Calculated properties

At the PBE level, Ti2AgCu (P4mm) (+0.75% biaxial strain in the (001) plane) shows a relative change in the (001) interplanar spacing of -0.964 %. At the rSCAN level, NaCl-type LaS shows an atomic volume of 25.5 Å3/atom. When it is measured, the volume is 24.24 Å³/atom (diffraction). At the PBEsol level, KLaTi2O6 (Amm2) (+2% uniaxial strain along [100], other dimensions held) shows an E(ε) − E(0) of 4.512 meV/atom and a σ (uniaxial, tension positive) of 6.308 GPa. According to PBEsol, orthorhombic GeSnO₃ (No. 38) has an atomic volume of 13.9 Å3/atom. At the HSE06@PBE level, trigonal In₂GaAlN₄ (No. 156) (-0.8% equibiaxial strain in (0001)) shows a theoretical minimum direct band gap of 1.492 eV. According to PBEsol, tetragonal Ta₂S₅ (No. 139) has an atomic volume of 33.2 Å3/atom. At the PBE level, HfTiV4H8 (I-4) (at 8 GPa) shows an electronic DOS in a window of about ±0.4 eV centered on the Fermi energy of 0.497 states/eV per atom. At the r2SCAN level, tetragonal Cu₂ZnSiSe₄ (No. 82) shows an atomic volume of 21.1 Å3/atom. According to SCAN, In2NP (R3m) (remark: doubtful: it includes the strain energy of another functional's geometry) has an E_f of -0.02 eV per atom. At the r2SCAN level, KTiH3 (Pm-3m) (remark: not the ground state) shows a net magnetization of 0.00 μB per atom. According to PBE, orthorhombic HfZrSe₄ (No. 59) has a density of 6.731 g/cm³, a mean nearest-neighbor separation of 2.685 angstrom, a lattice parameter a of 4.627 angstrom, a b-axis length of 4.631 angstrom, a lattice parameter c of 13.48 angstrom and a ⟨d⟩ from the Se site to its 2 NNs of 2.685 angstrom. According to TPSS, AuCu5Sn6 (C2/m) has an electronic DOS in a window of about ±0.4 eV centered on the Fermi energy of 0.345 states/eV per atom. At the PBE level, SnSiO4 (P2) (+2% biaxial strain in the (001) plane) shows an atomic volume of 15.9 Å3/atom. At the r2SCAN level, body-centered tetragonal Sn (No. 139) shows an electronic DOS in a window of about ±0.2 eV centered on the Fermi energy of 0.523 states/eV per atom and a ⟨vF⟩ of 15.56 10⁵ m/s. According to PBE, hexagonal Sc₂MoN₂O₂ (No. 187) (pressurized to 2.5 GPa) has a net magnetization of 0.09 μB per atom. At the PBEsol level, trigonal WCr₃Al₂C₂ (No. 156) shows an electronic DOS in a window of about ±0.2 eV centered on the Fermi energy of 0.791 states/eV per atom. At the PBE+D3 level, monoclinic CaMgCl₄ (No. 12) shows an atomic volume of 25.3 Å3/atom. According to SevenNet-l3i5 (machine-learned potential), rhombohedral CuZnO₂ (No. 166) has an atomic volume of 9.9 Å3/atom. According to PET-OMAD-S+D3(BJ) (machine-learned potential), monoclinic HfPtS₄ (No. 10) (+2% equibiaxial strain in (100)) has an atomic volume of 18.7 Å3/atom. At the PBE level, orthorhombic InScAl₂N₄ (No. 25) shows an atomic volume of 12.1 Å3/atom. According to PW91, 1H-CaAlSi (P-6m2) (+1% biaxial strain in the (0001) plane) has an electronic DOS in a window of about ±0.2 eV centered on the Fermi energy of 0.347 states/eV per atom and a ⟨vF⟩ of 6.532 10⁵ m/s. At the PBE level, rhombohedral TaVS₂ (No. 166) (remark: doubtful: it includes the strain energy of another functional's geometry) shows an E_f of -0.45 eV per atom. According to PBEsol, trigonal ZnSiN₂ (No. 156) (+1% strain applied along the [0001] axis) has an atomic volume of 10.5 Å3/atom. At the PBE level, InGaAl2O6 (Cm) shows a minimum distance from Ga to its nearest neighbors of 1.889 angstrom and a maximum distance from Ga to its first-shell neighbors of 1.945 angstrom. According to PBEsol, LiHg (R-3m) (remark: doubtful) has a ⟨vF⟩ of 10.87 10⁵ m/s. According to HSEsol, trigonal Sn₄SiGe₃ (No. 156) (-1.5% equibiaxial strain in (0001)) has a theoretical band-gap energy of 0.33 eV. According to optB88-vdW, a sheet of WS2 (on the lattice of WSe2) has an ionisation energy of 5.65 eV. At the r2SCAN level, Cd8Se3Te5 (Pm) shows an atomic volume of 32.8 Å3/atom. At the LDA level, monoclinic Y₆ScAlN₈ (No. 12) shows a ⟨d⟩ from the Al site to its 6 NNs of 2.235 angstrom. According to CHGNet 0.3.0 (machine-learned potential), orthorhombic HfSi₂O₆ (No. 21) (pressurized to 2 GPa) has an atomic volume of 16.9 Å3/atom. At the LDA level, rhombohedral Sn₃SiS₈ (No. 166) shows an E_f of -0.54 eV per atom. According to PBEsol, cubic KSrIn₃P₄ (No. 215) has a theoretical minimum direct band gap of 0.379 eV.